First-principles data

DFT-PBEsol gives tetragonal potassium gallium aluminum oxide (K2GaAlO4) (space group I-4) a lowest optical phonon at the zone centre (negative if imaginary) of 98.39 cm⁻¹.

mBEEF predicts that cubic Pd-In compound Pd3In (space group Pm-3m) has a density of states within about 0.2 eV of the Fermi level of 0.782 states/eV per atom and a mean Fermi velocity of 3.724 10⁵ m/s.

DFT (LDA) gives rhombohedral sodium silver antimonide (Na3Ag3Sb2) (space group R-3m) (remark: doubtful: it includes the strain energy of another functional's geometry) an energy of formation of -0.22 eV/atom.

r2SCAN+D3(BJ) predicts that BaMgO2 (space group P3121) has a theoretical band gap of 3.84 eV.

DFT (LDA) gives orthorhombic Hf-Ga compound Hf3Ga5 (space group Pmmm) a density of states within about 0.2 eV of the Fermi level of 0.455 states/eV per atom.

DFT-r2SCAN gives trigonal Te (space group P3121) ([0001] axis strained uniaxially by +1%) an energy relative to the unstrained cell of 0.445 meV/atom and a uniaxial stress, positive in tension of 0.394 GPa.

DFT-HSE06 predicts that CaZrHf2O7 (space group C2) (remark: doubtful: it includes the strain energy of another functional's geometry) has an energy of formation of -3.44 eV/atom.

EAM (force field) predicts that TaCo2Al (space group Fm-3m) (-2.25% biaxial strain in the (001) plane) (remark: without LO-TO splitting) has a top optical phonon of 281 cm-1.

DFT-PBEsol predicts that FePt2Ni (space group P4/mmm) (+1% biaxial strain in the (001) plane, other dimensions held) has a net moment of 1.18 μB/atom.

PET-MAD-S 1.6 (machine-learned potential) predicts that monoclinic tantalum niobium tungsten carbide (Ta2NbW3C4) (space group Pm) has a bulk modulus of 281 GPa.

EAM (force field) gives tetragonal Fe-Ni-Cu compound FeNiCu2 (space group P4mm) a volume of 11.6 Å³/atom.

DFT-r2SCAN predicts that orthorhombic Ge (space group Cmcm) (remark: without LO-TO splitting) has a top optical phonon of 310 cm-1. When Ge (Fd-3m) is measured, the highest zone-centre phonon is 300 cm⁻¹ (at room temperature, by Raman spectroscopy, on intrinsic Ge).

PET-OMAD-S+D3(BJ) (machine-learned potential) predicts that cubic barium zirconium selenide (Ba6ZrSe8) (space group Fm-3m) has an energy of formation of -1.87 eV/atom.

DFT-PBEsol gives CaScTiPt2 (space group I-4m2) a volume of 20.7 Å³/atom.

PET-OMat-S (machine-learned potential) predicts that trigonal Ti-Mo-Al compound Ti3MoAl2 (space group P-3m1) has a lowest optical phonon at the zone centre (negative if imaginary) of 112.7 cm⁻¹.

DFT (LDA) gives orthorhombic Rb2K2Au4Se3S (space group Imm2) (remark: doubtful: it includes the strain energy of another functional's geometry) an energy of formation of -0.67 eV/atom.

DFT-PBEsol gives orthorhombic Rh-Pt-Zn-Cd compound RhPtZnCd (space group Pmmm) a bulk modulus of 180 GPa.

DFT-PBEsol gives Ga2AlPAs2 (space group I-4m2) (at 1 GPa) (remark: without LO-TO splitting) a top optical phonon of 392 cm-1.

WC gives tetragonal magnesium scandium tin nitride (MgSc2SnN4) (space group I-42m) (remark: doubtful: it includes the strain energy of another functional's geometry) an energy of formation of -1.04 eV/atom.

PET-OMat-S (machine-learned potential) predicts that monoclinic Cu-Au-Ag compound Cu2Au2Ag (space group C2/c) ((001)-plane biaxial strain: +1.5%) has a lowest optical phonon at the zone centre (negative if imaginary) of 34.08 cm⁻¹.

PET-OMat-S (machine-learned potential) predicts that tetragonal Mn-Mo-Ru compound Mn3MoRu2 (space group P4/mmm) has a shear modulus (Hill average) of 74.81 GPa, a Young's modulus (Hill average) of 197.5 GPa, an elastic constant C11 of 241.3 GPa, an elastic constant C12 of 168.0 GPa, an elastic constant C13 of 149.5 GPa and an elastic constant C33 of 232.1 GPa.

DFT-HSE06 gives orthorhombic tungsten bismuth oxide (WBiO4) (space group Pnc2) a theoretical band gap of 0.00 eV.

TM predicts that monoclinic PbSiGe4 (space group Cc) (remark: doubtful: it includes the strain energy of another functional's geometry) has an energy of formation of 0.16 eV/atom.

rVV10 predicts that monoclinic Ga2Se2S (space group Cm) has a volume of 23.3 Å³/atom.